Simulation summary

## Ca3ScAlSb4 (P-4m2)
r2SCAN results
atomic volume: 35.1 Å3/atom

## HfAl4GeSb (Pm, No. 6), no spin
r2SCAN results
atomic volume: 21.8 Å3/atom

## AlRuO3 (P21/c, No. 14)
r2SCAN results
atomic volume: 9.6 Å3/atom

## HgSn2SbAs (Imma, No. 74)
r2SCAN+rVV10 results
atomic volume: 32.1 Å3/atom

## Sr2In3N2 (Immm, No. 71)
r2SCAN results
atomic volume: 21.1 Å3/atom

## TiMo6S8 (R-3, No. 148)
r2SCAN results
atomic volume: 17.6 Å3/atom

## Cu2ZnFeAl3Te8 (Cmm2)
r2SCAN+rVV10 results
atomic volume: 28.3 Å3/atom

## Na2CrTcO6 (P21/c, No. 14)
r2SCAN+U results
atomic volume: 10.5 Å3/atom

## Ba3YN3 (P-3, No. 147)
r2SCAN results
atomic volume: 25.9 Å3/atom

## CuIn2Ge2N5 (R-3m)
r2SCAN results
atomic volume: 12.5 Å3/atom

## Sc2Te3 (P21/m)
r2SCAN+rVV10 results
atomic volume: 29.9 Å3/atom
experimental value: Sc2Te3 (Fddd): volume = 29.41 Å³/atom (298 K, diffraction)

## α-GaGeTe
vdW-DF3-opt2 results
atomic volume: 28.1 Å3/atom

## Ba2GaO3 (P21, No. 4)
r2SCAN results
atomic volume: 19.9 Å3/atom

## Tl4Bi3Sb (P-43m, No. 215)
r2SCAN+rVV10 results
atomic volume: 39.3 Å3/atom

## ScTa6Ge (Pm, No. 6)
r2SCAN results
atomic volume: 18.4 Å3/atom

## MgCd2FeSn2O8 (P2221, No. 17)
r2SCAN+U results
atomic volume: 12.8 Å3/atom

## CuSc3O6 (P-31m)
r2SCAN results
atomic volume: 12.1 Å3/atom

## Ag4PtSe3 (C2/c, No. 15)
r2SCAN+rVV10 results
atomic volume: 19.6 Å3/atom

## Y3CuO5 (P21/m, No. 11)
r2SCAN+rVV10 results
atomic volume: 15.1 Å3/atom

## GeW2O7 (P-1, No. 2)
r2SCAN results
atomic volume: 13.0 Å3/atom

## BiInO3 (P21)
r2SCAN+rVV10 results
atomic volume: 15.4 Å3/atom
experimental value: BiInO3 (Pna21): volume = 13.99 Å³/atom (diffraction)

## Zn2AuSbO6 (C2/m, No. 12)
r2SCAN+rVV10 results
atomic volume: 13.3 Å3/atom

## LaAu3Zn5 (Cmcm, No. 63)
r2SCAN results
atomic volume: 19.0 Å3/atom

## AuGaSiF6 (P-1, No. 2)
r2SCAN results
atomic volume: 14.1 Å3/atom